Relaxed structures from a DFT study of interstitial Pt in HfZrO4 (Cmmm)

They can include metastable forms and reference structures, such as a clean host or a free molecule. Learned potentials proposed many of the starting structures, and made any amorphous part.

A periodic cell (Hf24O96PtZr24, charge +3, atomic moments summing to 0.9 μB), relaxed in r2SCAN with forces of up to 0.10 eV/Å left:
145
Lattice="-13.71 0 0 -6.855 -6.8707 9.7154 -6.855 6.8707 9.7154" pbc="T T T"
Hf -13.661 -0.005 0.013
O -2.047 0.045 0.076
Zr -10.319 0.005 1.645
Zr -3.438 -0.038 1.65
O -15.811 0.001 3.208
Hf -13.709 0.037 3.233
O -8.939 0.005 3.232
O -4.777 -0.026 3.233
O -11.637 0.006 3.253
Hf -6.859 -0.022 3.265
O -10.281 -2.109 4.84
O -13.724 -1.312 4.834
Zr -13.714 -3.409 4.857
Zr -6.855 -3.441 4.88
O -17.142 -2.114 4.868
O -6.852 -1.325 4.867
Zr -10.279 -0.017 4.861
Zr -3.444 -0.005 4.877
O -6.837 1.319 4.85
O -13.661 1.352 4.89
O -10.325 2.111 4.85
O -3.458 2.101 4.856
Hf -10.295 -3.383 6.448
O -15.09 3.391 6.4
Hf -10.188 3.354 6.425
O -15.057 -3.45 6.473
Hf -17.145 -3.443 6.487
O -12.368 -3.429 6.479
O -8.212 -3.425 6.47
O -5.517 -3.448 6.497
O -15.786 -0.011 6.458
Hf -13.703 -0.05 6.452
O -11.628 -0.01 6.48
O -8.936 0.021 6.469
Hf -6.85 0.005 6.484
O -4.768 0.011 6.491
Hf -17.187 3.44 6.464
O -8.185 3.405 6.45
O -5.518 3.437 6.499
O -12.359 3.639 6.705
O -13.708 -5.555 8.105
O -6.945 -5.562 8.091
O -17.133 -4.765 8.098
O -10.236 -4.703 8.099
Zr -13.721 -3.427 8.096
Zr -6.88 -3.428 8.099
O -17.125 -2.116 8.098
O -10.284 -2.098 8.095
O -13.708 -1.337 8.097
O -6.868 -1.32 8.095
Zr -17.113 -0.007 8.093
Zr -10.272 -0.007 8.096
O -13.757 1.268 8.093
O -6.86 1.329 8.094
O -17.047 2.127 8.101
O -10.285 2.12 8.087
Zr -14.062 3.229 8.128
Zr -6.876 3.43 8.103
O -17.096 4.757 8.094
O -10.027 4.78 8.101
Pt -11.996 5.153 8.096
O -13.965 5.526 8.092
O -6.896 5.55 8.098
O -11.634 6.667 9.487
O -12.4 3.429 9.628
O -15.808 -6.839 9.741
O -15.057 -3.457 9.723
O -19.224 -3.446 9.702
Hf -17.143 -3.44 9.709
O -12.365 -3.425 9.712
Hf -10.29 -3.385 9.739
O -8.207 -3.424 9.734
Hf -13.697 -0.052 9.744
O -18.475 0.013 9.695
O -15.781 -0.011 9.722
O -11.624 -0.005 9.713
O -8.935 0.015 9.719
Hf -6.848 0.007 9.705
O -19.241 3.446 9.701
Hf -17.202 3.449 9.732
O -8.202 3.399 9.737
Hf -13.804 -6.788 9.767
Hf -10.233 3.329 9.769
O -15.113 3.41 9.818
O -20.535 -5.537 11.336
O -13.668 -5.546 11.342
O -17.156 -4.754 11.342
O -10.332 -4.788 11.301
Zr -20.549 -3.43 11.315
Zr -13.714 -3.417 11.331
O -17.141 -2.11 11.326
O -20.561 -1.322 11.325
Zr -17.138 0.006 11.312
Zr -10.278 -0.027 11.335
O -20.554 1.325 11.336
O -13.684 1.327 11.319
O -17.173 2.111 11.333
O -10.312 4.734 11.306
O -17.166 4.762 11.343
O -20.551 5.559 11.346
O -13.69 5.559 11.307
O -10.269 -2.123 11.358
O -13.711 -1.326 11.352
O -10.292 2.096 11.359
Zr -20.554 3.439 11.361
Zr -13.683 3.445 11.377
Hf -17.133 -3.413 12.927
O -12.356 -3.441 12.939
Hf -20.567 -0.008 12.921
O -18.487 -0.014 12.94
O -11.627 -0.001 12.943
Hf -17.137 3.414 12.945
O -15.049 3.431 12.95
Hf -10.284 -3.473 12.958
O -21.892 -3.437 12.983
O -19.216 -3.409 12.958
O -15.054 -3.44 12.96
O -22.642 -0.009 12.956
O -15.798 0.005 12.958
Hf -13.71 0.022 12.962
O -21.915 3.445 12.952
O -19.22 3.437 12.964
O -12.36 3.45 12.968
Hf -10.281 3.443 12.987
Zr -20.554 -3.397 14.542
Zr -13.673 -3.44 14.547
Zr -17.164 -0.009 14.531
Zr -10.293 -0.004 14.546
O -20.556 1.339 14.55
O -17.157 -2.123 14.601
O -10.297 -2.124 14.561
O -20.536 -1.299 14.602
O -13.681 -1.326 14.564
O -13.674 1.324 14.575
O -17.164 2.109 14.588
O -10.293 2.11 14.572
O -15.735 0.026 16.09
Hf -20.615 0.106 16.139
O -22.646 0.036 16.171
Hf -13.645 -0.013 16.176
O -11.607 -0.011 16.207
O -18.447 0.006 16.279
Zr -23.972 0.005 17.805
Zr -16.786 0.207 17.78
O -25.329 -0.002 19.409

A periodic cell (Hf12O48PtZr12, charge +2), relaxed in r2SCAN with forces of up to 0.16 eV/Å left:
73
Lattice="6.855 -6.8707 0 -6.855 -6.8707 0 0 0 -9.7154" pbc="T T T"
O -1.344 -10.293 -9.694
O -4.808 -6.895 -9.693
Hf -0.003 -6.859 -9.667
Hf 3.413 -3.487 -9.694
O 1.344 -3.44 -9.698
Hf -0.023 -0.044 -9.708
O 1.344 -10.286 -9.638
O -2.083 -6.965 -9.635
O 2.074 -6.939 -9.628
O -3.442 -4.835 -8.171
O -0.046 -12.456 -8.076
Zr -0.083 -10.427 -8.104
O 3.7 -9.07 -8.125
O -3.451 -9.028 -8.062
Zr -3.522 -6.957 -8.079
Zr 3.516 -6.926 -8.091
O -0.076 -5.541 -8.077
O 3.476 -4.795 -8.077
Zr 0.024 -3.406 -8.105
O -0.03 -1.329 -8.048
O 0.174 -8.219 -7.808
O -1.357 -10.314 -6.465
O -2.178 -6.763 -6.463
Hf -3.257 -3.708 -6.531
O 1.354 -3.463 -6.46
Hf 3.415 -3.474 -6.462
O 1.361 -10.58 -6.429
Pt 1.702 -8.601 -6.436
O -4.81 -6.873 -6.42
O 4.754 -6.896 -6.419
Hf 6.837 -6.862 -6.418
Hf -0.202 -6.625 -6.351
O 2.04 -6.624 -6.448
O -1.28 -3.571 -6.425
O 3.224 -8.987 -5.065
O -0.083 -12.412 -4.805
Zr -0.126 -10.282 -4.789
O -3.421 -9.006 -4.834
O -0.304 -8.138 -4.76
Zr -3.477 -6.928 -4.777
Zr 3.484 -6.78 -4.772
O -3.378 -4.795 -4.807
O 3.449 -4.75 -4.805
Zr 0.059 -3.38 -4.804
O -0.006 -1.309 -4.82
O -0.014 -5.499 -4.711
O 1.322 -10.27 -3.257
Hf -0.014 -13.72 -3.189
Hf -3.439 -10.291 -3.175
O -1.359 -10.338 -3.154
O -4.8 -6.895 -3.187
O -2.124 -6.852 -3.161
Hf -0.043 -6.901 -3.162
O 2.053 -6.92 -3.244
O 4.745 -6.914 -3.185
Hf -3.454 -3.478 -3.22
O -1.375 -3.372 -3.245
O 1.349 -3.439 -3.191
O 0.007 -12.419 -1.571
Zr 0.053 -10.312 -1.586
O -3.433 -8.999 -1.573
O 3.394 -9.002 -1.625
Zr -3.422 -6.898 -1.564
Zr 3.347 -6.898 -1.585
O -3.458 -4.763 -1.649
O 3.391 -4.787 -1.595
Zr -0.035 -3.439 -1.604
O -0.023 -1.337 -1.593
O 0.002 -8.206 -1.544
O -0.002 -5.575 -1.519
O 4.754 -6.868 -0.011
O -1.331 -3.483 -0.004
Hf -3.413 -3.434 -0.009

A periodic cell (Hf24O96PtZr24, charge +2), relaxed in r2SCAN:
145
Lattice="-13.71 0 0 -6.855 -6.8707 9.7154 -6.855 6.8707 9.7154" pbc="T T T"
Zr -10.347 -0.002 1.606
Zr -3.322 -0.033 1.58
Pt -5.141 -1.716 3.241
Hf -13.709 0.004 3.24
O -9.012 0.07 3.228
O -4.805 0.26 3.232
O -15.799 -0.013 3.263
O -11.65 -0.011 3.251
Hf -7.048 0.246 3.323
O -3.63 -2.096 4.63
Zr -13.647 -3.433 4.874
Zr -6.963 -3.402 4.9
O -10.279 -2.117 4.866
O -13.71 -1.326 4.859
O -7.133 -1.253 4.927
Zr -10.324 -0.012 4.896
Zr -17.078 0.107 4.91
O -13.736 1.319 4.867
O -6.877 1.387 4.948
O -17.105 2.135 4.88
O -10.295 2.102 4.854
O -15.082 -3.377 6.441
O -5.528 -3.389 6.438
O -4.789 -0.022 6.442
Hf -17.167 -3.456 6.487
O -12.369 -3.452 6.506
O -8.217 -3.469 6.513
Hf -10.296 -3.446 6.488
O -15.806 -0.029 6.489
Hf -13.712 0.002 6.478
O -11.654 -0.018 6.488
O -8.978 0.046 6.511
Hf -6.892 0.002 6.528
O -12.352 3.44 6.464
Hf -10.261 3.424 6.453
Hf -17.117 3.476 6.497
O -15.037 3.452 6.495
O -8.188 3.464 6.475
O -5.484 3.463 6.465
O -13.712 -5.566 8.133
O -6.833 -5.53 8.099
O -10.306 -4.776 8.097
O -17.137 -4.74 8.062
Zr -13.746 -3.431 8.1
Zr -6.838 -3.422 8.119
O -17.164 -2.11 8.075
O -10.287 -2.125 8.098
O -13.721 -1.334 8.089
O -6.86 -1.317 8.119
Zr -17.193 0 8.117
Zr -10.298 -0.005 8.117
O -13.711 1.319 8.107
O -6.846 1.334 8.126
O -17.137 2.117 8.088
O -10.291 2.102 8.069
Zr -13.654 3.437 8.078
Zr -6.839 3.441 8.078
O -17.127 4.771 8.107
O -10.278 4.753 8.076
O -13.684 5.546 8.119
O -6.851 5.561 8.098
Hf -20.553 -6.86 9.707
Hf -13.681 -6.85 9.707
O -8.922 -6.837 9.683
Hf -10.283 -3.465 9.7
O -19.22 -3.426 9.725
Hf -17.145 -3.414 9.723
O -15.069 -3.414 9.712
O -12.378 -3.441 9.709
O -8.201 -3.433 9.71
O -18.495 -0.005 9.73
O -15.81 -0.015 9.7
Hf -13.731 -0.039 9.698
O -11.653 -0.027 9.729
O -8.95 -0.028 9.721
Hf -6.877 0.012 9.741
Hf -17.135 3.434 9.717
Hf -10.245 3.434 9.666
O -8.159 3.39 9.684
O -19.193 3.453 9.707
O -15.041 3.465 9.707
O -12.349 3.458 9.753
O -15.767 6.812 9.754
O -11.61 6.824 9.757
O -10.262 2.049 11.248
O -20.572 -5.55 11.338
O -13.782 -5.536 11.315
O -17.153 -4.758 11.31
O -10.242 -4.782 11.325
Zr -20.574 -3.429 11.343
Zr -13.71 -3.402 11.329
O -17.129 -2.114 11.339
O -10.294 -2.145 11.336
Zr -10.299 -0.072 11.33
Zr -17.14 -0.003 11.344
O -20.552 1.334 11.341
O -13.741 1.301 11.315
O -17.112 2.116 11.327
Zr -13.769 3.33 11.285
Zr -20.523 3.448 11.299
O -10.005 4.689 11.268
O -17.139 4.762 11.337
O -20.568 5.552 11.329
O -20.579 -1.318 11.354
O -13.722 -1.319 11.356
O -13.508 5.532 11.568
Hf -17.138 -3.454 12.949
O -12.361 -3.458 12.95
Hf -10.277 -3.46 12.935
O -22.656 0.046 12.948
Hf -10.091 3.192 12.871
O -19.198 3.447 12.945
O -15.05 3.448 12.932
O -15.047 -3.482 12.963
O -21.914 -3.44 12.958
O -19.22 -3.444 12.954
Hf -20.564 0.018 12.961
O -18.483 0.009 12.957
O -15.788 0.006 12.952
Hf -13.715 0.025 12.975
O -11.632 0.023 12.961
O -12.333 3.178 12.964
O -21.837 3.366 12.967
Hf -17.14 3.431 12.955
Zr -20.563 -3.432 14.566
Zr -13.694 -3.363 14.581
O -17.122 -2.117 14.556
O -10.27 -2.116 14.555
O -20.573 -1.321 14.572
O -13.698 -1.289 14.575
Zr -23.992 -0.032 14.581
Zr -17.128 -0.007 14.567
O -20.55 1.323 14.6
O -13.751 1.347 14.586
O -23.921 2.102 14.595
O -17.131 2.115 14.573
O -22.634 -0.02 16.199
Hf -20.558 -0.02 16.187
O -18.483 -0.008 16.186
O -15.791 -0.002 16.201
Hf -13.709 0.03 16.211
O -11.614 0.006 16.201
Zr -23.957 -0.003 17.811
Zr -17.154 -0.013 17.791
O -25.334 0.017 19.404

A periodic cell (Hf24O96PtZr24), relaxed in r2SCAN with forces of up to 0.11 eV/Å left:
145
Lattice="-13.71 0 0 -6.855 -6.8707 9.7154 -6.855 6.8707 9.7154" pbc="T T T"
Zr -10.274 0.029 1.611
Zr -3.412 0.05 1.629
Hf -13.709 -0.01 3.222
O -11.628 0.017 3.235
O -8.928 -0.03 3.229
Hf -6.848 -0.037 3.231
O -4.767 0.015 3.24
O -15.785 -0.003 3.254
O -10.296 -2.084 4.842
O -13.696 -1.341 4.842
Zr -10.275 0.016 4.841
O -13.759 1.286 4.83
O -6.856 1.31 4.839
O -10.23 2.121 4.809
O -3.437 -2.09 4.868
O -6.847 -1.331 4.862
Zr -17.135 0.023 4.864
O -3.44 2.128 4.859
Zr -13.711 3.408 4.856
Zr -6.859 3.419 4.854
Hf -10.29 -3.389 6.446
Hf -13.703 -0.041 6.444
O -12.387 3.116 6.403
Hf -10.312 3.369 6.432
Hf -17.138 -3.431 6.476
O -15.053 -3.435 6.471
O -12.363 -3.44 6.466
O -8.206 -3.407 6.477
O -5.507 -3.439 6.48
O -15.788 -0.013 6.477
O -11.628 0.018 6.465
O -8.941 0.01 6.473
Hf -6.856 0.002 6.471
O -4.776 0.019 6.481
Hf -17.169 3.447 6.477
O -15.081 3.384 6.459
O -8.221 3.403 6.457
O -5.529 3.429 6.489
Pt -12.137 5.191 7.996
O -13.703 -5.547 8.097
O -6.867 -5.541 8.097
O -17.131 -4.744 8.095
O -10.21 -4.661 8.1
Zr -13.71 -3.444 8.095
Zr -6.859 -3.429 8.098
O -17.141 -2.102 8.092
O -10.299 -2.079 8.092
O -13.693 -1.348 8.091
O -6.853 -1.319 8.091
Zr -17.134 0.004 8.097
Zr -10.286 0.013 8.094
O -13.775 1.232 8.101
O -6.867 1.322 8.093
O -17.126 2.123 8.098
O -10.278 2.126 8.098
Zr -13.854 3.239 8.115
Zr -6.91 3.43 8.092
O -17.128 4.774 8.093
O -10.15 4.787 8.07
O -6.862 5.542 8.094
O -14.094 5.556 8.065
O -18.462 -6.857 9.694
Hf -13.66 -6.851 9.723
O -15.775 -6.807 9.741
O -8.914 -6.844 9.72
O -19.218 -3.436 9.712
Hf -17.138 -3.428 9.71
O -15.053 -3.43 9.714
O -12.361 -3.436 9.722
Hf -10.289 -3.377 9.747
O -8.204 -3.4 9.716
Hf -13.704 -0.059 9.747
O -18.487 0.017 9.71
O -15.79 -0.021 9.715
O -11.63 0.013 9.721
O -8.941 0.008 9.713
Hf -6.856 0.002 9.709
O -19.246 3.431 9.702
O -15.087 3.399 9.742
Hf -10.333 3.395 9.744
O -8.232 3.421 9.723
Hf -17.178 3.451 9.714
O -11.58 -6.533 9.813
O -12.397 3.116 9.802
O -20.559 -5.551 11.328
O -17.141 -4.732 11.345
Zr -13.714 -3.463 11.341
Zr -20.569 -3.443 11.332
O -17.146 -2.092 11.32
O -20.559 -1.328 11.322
Zr -17.138 0.021 11.332
Zr -10.275 0.027 11.341
O -20.574 1.315 11.339
O -17.151 2.126 11.329
Zr -20.583 3.426 11.331
Zr -13.713 3.392 11.348
O -17.146 4.78 11.313
O -10.348 4.782 11.294
O -20.559 5.542 11.313
O -13.652 5.527 11.297
O -13.751 -5.561 11.354
O -10.216 -4.7 11.366
O -10.293 -2.076 11.351
O -13.7 -1.352 11.351
O -13.772 1.275 11.36
O -10.232 2.134 11.363
Hf -17.143 -3.383 12.939
Hf -20.563 -0.032 12.944
O -15.793 -0.008 12.946
O -11.634 0.021 12.945
O -19.222 3.434 12.944
O -21.923 3.479 12.947
Hf -17.138 3.461 12.933
O -21.91 -3.418 12.95
O -19.22 -3.44 12.951
O -15.061 -3.402 12.955
O -12.362 -3.442 12.954
Hf -10.277 -3.405 12.973
O -22.647 -0.019 12.957
O -18.482 0.014 12.952
Hf -13.718 -0.021 12.969
O -15.06 3.449 12.965
O -12.369 3.427 12.96
Hf -10.291 3.492 12.96
O -20.608 1.329 14.524
O -17.082 2.162 14.541
O -23.999 -2.087 14.596
O -17.195 -2.097 14.607
O -20.524 -1.329 14.597
O -13.706 -1.334 14.596
Zr -17.13 0.042 14.574
Zr -10.295 0.033 14.573
O -13.707 1.316 14.576
O -10.294 2.143 14.552
Zr -20.568 3.427 14.558
Zr -13.717 3.425 14.583
O -18.445 0.335 16.114
O -15.777 0.035 16.195
Hf -13.687 0.001 16.2
O -11.615 0.015 16.211
O -22.646 0.093 16.151
Hf -20.551 0.063 16.154
Zr -23.922 0.016 17.809
Zr -17.05 0.2 17.826
Hf -27.387 -0.001 19.422

A periodic cell (Hf24O96PtZr24, charge -2), relaxed in r2SCAN:
145
Lattice="-13.71 0 0 -6.855 -6.8707 9.7154 -6.855 6.8707 9.7154" pbc="T T T"
Zr -10.358 0.023 1.612
Zr -3.386 0.017 1.609
Hf -13.722 -0.006 3.245
O -8.94 -0.044 3.229
Hf -6.861 -0.025 3.181
O -4.772 -0.03 3.235
O -15.788 -0.013 3.265
O -11.649 0.008 3.288
Zr -10.261 0.002 4.848
O -13.773 1.318 4.825
O -6.85 1.298 4.819
O -10.219 2.111 4.825
O -3.466 2.103 4.846
Zr -6.846 3.408 4.838
O -17.138 -2.12 4.881
O -10.29 -2.106 4.872
O -13.71 -1.318 4.868
O -6.853 -1.34 4.853
Zr -3.45 -0.018 4.852
O -12.356 3.109 6.37
O -15.115 3.401 6.443
O -8.198 3.361 6.432
Hf -17.138 -3.507 6.485
Hf -10.287 -3.472 6.466
O -5.512 -3.453 6.485
O -15.057 -3.445 6.468
O -12.359 -3.429 6.47
O -8.2 -3.439 6.482
O -15.799 -0.008 6.474
Hf -13.714 0.037 6.459
O -11.632 0.012 6.466
O -8.936 0.001 6.483
Hf -6.858 -0.007 6.454
O -4.781 -0.002 6.485
Hf -17.204 3.402 6.475
Hf -10.264 3.385 6.469
O -5.55 3.398 6.488
Pt -12.225 5.143 7.444
O -6.848 -5.553 8.094
O -13.688 -5.511 8.092
O -17.089 -4.798 8.098
O -10.258 -4.738 8.113
Zr -13.712 -3.426 8.092
Zr -6.859 -3.443 8.101
O -17.148 -2.148 8.094
O -10.28 -2.119 8.085
O -13.713 -1.313 8.08
O -6.857 -1.33 8.081
Zr -17.126 -0.042 8.096
Zr -10.3 -0.022 8.092
O -13.77 1.317 8.111
O -6.872 1.313 8.082
O -17.134 2.086 8.1
O -10.279 2.093 8.099
Zr -13.923 3.401 8.137
Zr -6.946 3.427 8.103
O -17.219 4.709 8.097
O -6.871 5.525 8.099
O -9.96 4.715 8.166
Hf -13.681 6.805 9.624
O -8.914 -6.846 9.715
Hf -17.136 -3.496 9.708
O -19.217 -3.446 9.707
O -15.056 -3.437 9.714
O -12.357 -3.42 9.707
Hf -10.277 -3.436 9.724
O -8.194 -3.426 9.722
O -18.495 -0.004 9.698
O -15.805 -0.016 9.72
Hf -13.721 -0.018 9.722
O -11.64 0 9.707
O -8.944 -0.008 9.702
Hf -6.863 -0.005 9.7
O -19.263 3.41 9.699
Hf -17.211 3.407 9.723
Hf -10.323 3.404 9.723
O -18.436 6.83 9.662
O -11.604 -6.664 9.842
O -12.399 3.271 9.769
O -15.12 3.411 9.79
O -8.212 3.352 9.763
O -15.783 -6.612 9.925
O -20.528 -5.555 11.329
O -13.695 -5.566 11.325
Zr -13.706 -3.486 11.321
Zr -20.553 -3.437 11.342
O -17.137 -2.115 11.312
O -10.286 -2.105 11.335
O -20.572 -1.328 11.313
O -13.716 -1.349 11.324
Zr -17.173 -0.009 11.341
Zr -10.272 0.007 11.339
O -20.565 1.319 11.316
O -13.745 1.292 11.349
O -17.182 2.109 11.35
Zr -20.574 3.427 11.34
Zr -13.695 3.404 11.348
O -17.167 4.764 11.307
O -10.314 4.761 11.308
O -20.555 5.541 11.323
O -13.685 5.519 11.276
O -17.223 -4.731 11.381
O -10.239 -4.73 11.357
O -10.265 2.112 11.362
O -21.912 -3.456 12.94
O -15.055 -3.427 12.939
O -12.36 -3.441 12.941
O -22.678 -0.002 12.945
Hf -20.59 0.01 12.949
O -15.793 -0.005 12.916
Hf -13.735 -0.036 12.944
O -11.664 -0.007 12.903
Hf -17.13 3.472 12.947
O -19.225 -3.403 12.969
Hf -17.142 -3.396 12.955
Hf -10.273 -3.422 12.956
O -18.492 -0.025 12.956
O -19.216 3.45 12.958
O -12.371 3.442 12.962
O -21.92 3.464 12.954
O -15.056 3.452 12.96
Hf -10.289 3.466 12.957
O -20.657 -1.311 14.507
O -20.58 1.353 14.511
O -10.361 2.128 14.532
O -17.047 2.152 14.521
Zr -20.577 -3.404 14.586
O -17.141 -2.107 14.598
O -10.307 -2.118 14.59
O -13.705 -1.346 14.58
Zr -17.1 0.029 14.588
Zr -10.397 0.006 14.58
O -13.696 1.302 14.569
Zr -20.562 3.43 14.571
Zr -13.716 3.424 14.58
O -22.688 0.215 16.013
O -18.452 0.38 16.034
Hf -20.631 0.028 16.187
O -15.78 -0.002 16.209
Hf -13.672 -0.015 16.206
O -11.605 -0.044 16.242
Zr -23.644 -0.112 17.841
Zr -17.202 0.028 17.831
O -21.634 -1.071 17.868
Hf -27.37 -0.008 19.416

A periodic cell (Hf12O48PtZr12, charge -2), relaxed in r2SCAN with forces of up to 0.12 eV/Å left:
73
Lattice="6.855 -6.8707 0 -6.855 -6.8707 0 0 0 -9.7154" pbc="T T T"
O -1.342 -10.245 -9.66
Hf 3.391 -10.208 -9.707
Hf -0.022 -7.003 -9.676
O -2.101 -6.938 -9.686
O 4.789 -6.897 -9.712
Hf 3.412 -3.471 -9.71
Hf 0.012 -0.078 -9.699
O 2.072 -7.535 -9.592
O 1.302 -2.975 -9.535
Zr 3.36 -6.82 -8.172
O 0.003 -12.427 -8.12
Zr 0.001 -10.328 -8.093
O -3.394 -8.976 -8.06
Zr -3.454 -6.877 -8.095
O -0.082 -5.557 -8.071
O -3.43 -4.754 -8.127
Zr -0.043 -3.426 -8.081
O 3.556 -9.005 -8.023
O -0.08 -8.217 -8.016
O 3.587 -4.743 -7.989
O -0.11 -1.296 -8.025
Hf -3.393 -10.286 -6.465
O 1.388 -10.316 -6.513
O -4.81 -6.861 -6.491
O 4.742 -6.872 -6.485
O -2.117 -6.838 -6.46
Hf -0.04 -6.835 -6.463
O 2.048 -6.843 -6.52
Hf 6.792 -6.84 -6.475
Hf -3.389 -3.455 -6.481
O 1.364 -3.459 -6.488
O -1.299 -10.323 -6.437
O -1.333 -3.454 -6.416
Zr 0.099 -10.283 -4.862
O -3.405 -8.965 -4.87
O 3.394 -9.008 -4.865
O 0.026 -8.187 -4.897
Zr -3.477 -6.883 -4.861
Zr 3.392 -6.879 -4.902
O 0.027 -1.309 -4.878
O 0.01 -12.4 -4.838
O 0.005 -5.548 -4.827
O -3.429 -4.78 -4.84
O 3.418 -4.762 -4.842
Zr 0.041 -3.434 -4.837
O -1.285 -10.135 -3.352
O 2.076 -6.954 -3.294
O -2.113 -6.948 -3.286
O 4.79 -6.911 -3.332
O -1.32 -3.412 -3.256
O 1.387 -3.364 -3.277
Hf 0.003 -0.013 -3.251
Hf -3.377 -10.292 -3.238
O 1.359 -10.333 -3.183
O -4.779 -6.869 -3.212
Hf -0.007 -6.923 -3.235
Hf -3.398 -3.456 -3.228
O 4.053 -4.697 -1.795
O 3.52 -8.998 -1.668
Zr 3.521 -6.878 -1.666
O -0.352 -5.586 -1.726
O -0.006 -12.454 -1.608
Zr -0.13 -10.375 -1.632
O -3.448 -8.987 -1.607
O -0.046 -8.234 -1.629
Zr -3.375 -6.86 -1.618
O -3.419 -4.759 -1.592
Zr 0.049 -3.442 -1.596
O -0.038 -1.32 -1.649
Pt 1.761 -5.303 -0.756
O 1.319 -10.328 -0.027
O -4.777 -6.88 -0.009
O -1.351 -3.439 -0.006

A periodic cell (Hf12O48PtZr12, charge -2), relaxed in r2SCAN with forces of up to 0.20 eV/Å left:
73
Lattice="6.855 -6.8707 0 -6.855 -6.8707 0 0 0 -9.7154" pbc="T T T"
O 1.28 -10.345 -9.666
Hf -6.832 -6.881 -9.711
O 2.083 -6.915 -9.674
O -4.74 -6.835 -9.668
Hf 3.358 -3.392 -9.699
O 1.279 -3.416 -9.619
O -0.016 -12.416 -8.097
Zr -0.093 -10.327 -8.097
O 3.444 -9 -8.095
O -3.456 -8.937 -8.098
O -0.04 -8.209 -8.098
Zr 3.439 -6.863 -8.101
Zr -3.352 -6.829 -8.097
O -0.081 -5.546 -8.097
O -3.395 -4.759 -8.096
O 3.458 -4.747 -8.097
Zr -0.149 -3.428 -8.098
O -0.044 -1.321 -8.096
O 1.28 -3.413 -6.579
O 1.281 -10.342 -6.528
Hf 3.371 -10.303 -6.464
Hf -6.833 -6.878 -6.482
Hf 0.04 -6.877 -6.479
O 2.08 -6.913 -6.529
O 4.793 -6.894 -6.461
O -4.741 -6.832 -6.526
Hf 3.36 -3.388 -6.499
O -1.397 -10.299 -6.445
O -2.066 -6.911 -6.439
O -1.393 -3.391 -6.399
O 3.144 -4.745 -5.055
O 0.311 -1.315 -4.95
O -0.026 -12.392 -4.896
Zr -0.014 -10.25 -4.875
O 3.131 -9.069 -4.898
Zr -3.463 -6.981 -4.86
O 0.04 -5.541 -4.907
O -3.464 -4.819 -4.886
Zr 0.088 -3.402 -4.866
O -3.43 -9.044 -4.822
O 0.006 -8.173 -4.845
Zr 3.464 -6.822 -4.806
Pt 4.932 -8.341 -3.278
Hf -0.01 -13.593 -3.237
O 1.285 -10.454 -3.237
O -1.328 -10.165 -3.239
O -2.104 -6.857 -3.24
O -4.793 -6.821 -3.238
Hf -0.014 -6.786 -3.239
O 2.02 -6.845 -3.24
O 4.471 -5.653 -3.241
Hf 3.512 -3.773 -3.238
O -1.299 -3.714 -3.24
Hf -3.538 -3.617 -3.237
O 1.375 -3.496 -3.24
O -3.43 -9.046 -1.657
Zr 3.475 -6.837 -1.686
O -0.032 -12.393 -1.58
Zr -0.016 -10.249 -1.603
O 3.134 -9.068 -1.575
O 0.003 -8.172 -1.635
Zr -3.461 -6.981 -1.618
O 0.039 -5.539 -1.573
O -3.465 -4.82 -1.587
Zr 0.082 -3.397 -1.617
O 0.314 -1.314 -1.529
O 3.148 -4.752 -1.424
O -1.393 -3.387 -0.08
O -1.397 -10.297 -0.032
Hf 3.37 -10.303 -0.012
O -2.065 -6.908 -0.04
Hf 0.041 -6.875 -0.002
O 4.795 -6.899 -0.024
